First-principles data

orthorhombic Ca2Ge by DFT (LDA) → formation energy per atom -0.70 eV per atom
scheelite-type ZrGeO4 by r²SCAN+D4 → bulk modulus K 232 GPa; vs observed: bulk modulus = 238 GPa (high-pressure angle-dispersive powder X-ray diffraction)
β-MnS (No. 216) by r²SCAN+rVV10 → spin moment per Mn atom 4.09 Bohr magnetons; vs observed: ordered moment = 5 μB (β, for Mn, 4.7 K)
rock-salt YN (Fm-3m) by DFT-PBE → formation energy per atom -1.71 eV per atom; vs observed: formation enthalpy = -71.5 kcal/mol (fcc, 298 K)
Y3Ga5O12 (Ia-3d) by B3LYP → cell length a 12.385 angstrom; vs observed: a = 12.277 Å (cubic)
NbFeSb (No. 216) by HSE06+D3 → bulk modulus K 212 GPa
half-Heusler MnPtSn by DFT-r2SCAN → spin moment per Mn atom 4.10 Bohr magnetons; vs observed: ordered moment = 3.52 μB (cubic half-Heusler, for Mn, 2 K, powder neutron diffraction)
Sr2InNbO6 (P21/c) by r²SCANh → computed VBM–CBM gap 5.15 eV
Ti3O5(OH)2 (No. 12) by DFT-PBEsol → cell length a 15.955 angstrom, b-axis lattice constant 3.736 angstrom, length of lattice vector c 9.377 angstrom, lattice parameter β 99.57 deg
CsCl-type YAg by BLYP → formation energy per atom -0.42 eV per atom; vs observed: formation enthalpy = -53.6 kJ/mol, or -0.278 eV/atom
orthorhombic Sb2Se3 (No. 62) by rev-vdW-DF2 → volume per atom 27.6 Å³/atom; vs observed: volume = 26.92 Å³/atom (diffraction)
Th7Rh3 (P63mc) by BLYP → net magnetization 0.00 Bohr magnetons per atom
trippkeite CuAs2O4 by rev-vdW-DF2 → volume per atom 15.1 Å³/atom; vs observed: volume = 14.69 Å³/atom (diffraction)
Bi2CdS4 (No. 12), using the r2SCAN-rVV10 relaxed structure by r²SCAN0 → computed smallest direct gap 2.96 eV
CaZn2 (No. 74) by revTPSS → volume per atom 20.2 Å³/atom
α-quartz GeO2 (P3121) by B3LYP → formation energy per atom -1.71 eV per atom; vs observed: formation enthalpy = -551 kJ/mol (hexagonal, 298 K)
chalcopyrite CuGaSe2 by DFT-PBE → c33 84.1 GPa, c44 39.1 GPa, c66 39.6 GPa
Cd4P2I3 (No. 61) by PBE0 → formation energy per atom -0.45 eV per atom
tellurobismuthite (Bi2Te3) by AM05 (remark: it relaxed far from the starting structure) → formation energy per atom -0.22 eV per atom; vs observed: formation enthalpy = -17.9 kcal/mol, or -0.155 eV/atom (298 K, EMF)
FeAl (No. 221) by optB88-vdW → spin moment per Fe atom 0.69 Bohr magnetons; vs observed: ordered moment = 0 μB (for Fe)
Cs2Cd3Te4 (No. 72), using the r2SCAN-rVV10 relaxed structure by HSE06 with spin-orbit coupling → computed smallest direct gap 2.24 eV; vs observed: band gap = 2.45 eV (direct)
Sc3CrO6 (No. 148) by PBE+D3 (remark: the highest of several in any direction) → longitudinal-optical (LO) phonon frequency at the Brillouin zone center 710 cm-1
LuFe2O4 (No. 166) by LAK (remark: in its own antiferromagnetic order) → net magnetization 0.00 Bohr magnetons per atom; vs observed: saturation moment per atom = 0.4143 μB (charge-ordered layered rhombohedral-derived, magnetisation)
α-Sr3(PO4)2 (No. 166) by r²SCAN0 → formation energy per atom -3.22 eV per atom; vs observed: formation enthalpy = -985.4 kcal/mol (298 K)
Ga2Sn2S5 (Pna21) by r²SCAN+D4 → volume per atom 23.9 Å³/atom; vs observed: volume = 23.33 Å³/atom (diffraction)
MnPS3 (No. 12) by SCAN → formation energy per atom -0.64 eV per atom
alpha-NbO2 (I41/a) by B3LYP → computed smallest direct gap 1.99 eV
scheelite-type CaWO4 by B3LYP (remark: the highest polar mode's) → zone-center transverse-optic mode frequency ω_TO 789 cm-1
L12 YPd3 (Pm-3m) by DFT-r2SCAN → formation energy per atom -0.88 eV per atom; vs observed: formation enthalpy = -316 kJ/mol (direct synthesis calorimetry)
rock-salt YS (No. 225) by LAK → formation energy per atom -2.12 eV per atom
ScSI (No. 59), using the r2SCAN-rVV10 relaxed structure by G0W0 from PBE → computed smallest direct gap 3.32 eV
tetragonal KHF2 by DFT-HSE06 → computed smallest direct gap 9.20 eV